{"formula": "NiCu2Sn4", "sg": "R-3m", "xc": "DFT-r2SCAN", "density of electronic states g(E) within roughly 0.2 eV on either side of the Fermi level [states/eV per atom]": 0.378}
{"formula": "Hf4Fe3Rh", "sg": "P4/mmm", "xc": "TASK", "density of electronic states g(E) within roughly 0.2 eV on either side of the Fermi level [states/eV per atom]": 0.632, "largest local spin magnetic moment μ_spin [Bohr magnetons]": 2.228}
{"formula": "Ti4PdCu", "sg": "P4/mmm", "xc": "DFT-PBEsol", "density of electronic states g(E) within roughly 0.2 eV on either side of the Fermi level [states/eV per atom]": 0.557, "Voigt–Reuss–Hill shear modulus [GPa]": 57.91, "isotropic Young's modulus in the Voigt–Reuss–Hill (VRH) scheme [GPa]": 153.5, "C11 [GPa]": 237.7, "C12 [GPa]": 68.91, "C13 [GPa]": 132.5}
{"formula": "AgCdSeF", "sg": "P4/nmm", "case": "same cell size and shape as AgPbSeF", "xc": "TM", "density of electronic states g(E) within roughly 0.2 eV on either side of the Fermi level [states/eV per atom]": 0.153}
{"formula": "Pb2CGe", "sg": "R3m", "case": "under uniaxial strain of +1.5% in the [0001] direction", "xc": "WC", "density of electronic states g(E) within roughly 0.2 eV on either side of the Fermi level [states/eV per atom]": 0.257, "average electron speed at the Fermi level [10⁵ m/s]": 5.784}
{"formula": "CuInSn2O6", "sg": "R3", "xc": "DFT-r2SCAN", "density of electronic states g(E) within roughly 0.2 eV on either side of the Fermi level [states/eV per atom]": 0.739}
{"formula": "TiTaNiCu2", "sg": "P4/nmm", "case": "(110) plane strained biaxially by -1.2%", "xc": "DFT-PBEsol", "density of electronic states g(E) within roughly 0.2 eV on either side of the Fermi level [states/eV per atom]": 0.532, "energy relative to the unstrained structure [meV per atom]": 4.770, "average of the two in-plane principal stresses (tension taken as positive) [GPa]": -4.405}
{"formula": "PtCoO2", "sg": "R-3m", "case": "+3.38% shear strain between [1-100] and [0001]", "xc": "DFT-HSE06", "density of electronic states g(E) within roughly 0.2 eV on either side of the Fermi level [states/eV per atom]": 0.063, "energy relative to the unstrained structure [meV per atom]": 3.295, "τ_shear [GPa]": 3.078}
{"formula": "Mo3Ru2Ni", "sg": "P-6m2", "xc": "DFT-PBEsol", "density of electronic states g(E) within roughly 0.2 eV on either side of the Fermi level [states/eV per atom]": 0.861, "Voigt–Reuss–Hill shear modulus [GPa]": 113.6, "isotropic Young's modulus in the Voigt–Reuss–Hill (VRH) scheme [GPa]": 300.7, "C11 [GPa]": 429.6, "C12 [GPa]": 242.1, "C13 [GPa]": 175.8}
{"formula": "Al2SiO", "sg": "I-42d", "xc": "DFT-r2SCAN", "density of electronic states g(E) within roughly 0.2 eV on either side of the Fermi level [states/eV per atom]": 0.057}
{"formula": "BaSi2", "sg": "P6/mmm", "xc": "OFR2", "density of electronic states g(E) within roughly 0.2 eV on either side of the Fermi level [states/eV per atom]": 0.617, "average electron speed at the Fermi level [10⁵ m/s]": 5.446}
{"formula": "L10 iron platinum", "sg": "P4/mmm", "case": "+1.5% shear deformation between [110] and [001]", "experiment": "FePt (P4/mmm): ordered moment 2.8 μB (for Fe, by neutron diffraction, on a bulk sample)", "xc": "r²SCAN+SOC", "density of electronic states g(E) within roughly 0.2 eV on either side of the Fermi level [states/eV per atom]": 0.623, "largest local spin magnetic moment μ_spin [Bohr magnetons]": 3.237, "maximum absolute local orbital moment [Bohr magnetons]": 0.064}
{"formula": "V2Pd3Au3", "sg": "Fmmm", "xc": "optB88-vdW", "density of electronic states g(E) within roughly 0.2 eV on either side of the Fermi level [states/eV per atom]": 1.207, "spin polarization near the Fermi level [%]": 94.00, "largest local spin magnetic moment μ_spin [Bohr magnetons]": 2.208}
{"formula": "Li3SbS4 (lithium tetrathioantimonate)", "sg": "I4/mmm", "xc": "DFT-r2SCAN", "density of electronic states g(E) within roughly 0.2 eV on either side of the Fermi level [states/eV per atom]": 0.471}
{"formula": "RhPt5", "sg": "Cmmm", "xc": "DFT-HSE06", "density of electronic states g(E) within roughly 0.2 eV on either side of the Fermi level [states/eV per atom]": 1.364, "Voigt–Reuss–Hill shear modulus [GPa]": 29.04, "isotropic Young's modulus in the Voigt–Reuss–Hill (VRH) scheme [GPa]": 84.19, "ν_VRH": 0.450, "longitudinal sound velocity vl (polycrystalline) [km s⁻¹]": 3.973, "transverse wave speed cT in a polycrystalline solid [km s⁻¹]": 1.203}
{"formula": "hcp elemental iron", "case": "+3.6% shear deformation between [11-20] and [1-100]", "xc": "mBEEF", "density of electronic states g(E) within roughly 0.2 eV on either side of the Fermi level [states/eV per atom]": 1.144, "average electron speed at the Fermi level [10⁵ m/s]": 3.725, "energy relative to the unstrained structure [meV per atom]": 7.602, "τ_shear [GPa]": 7.222}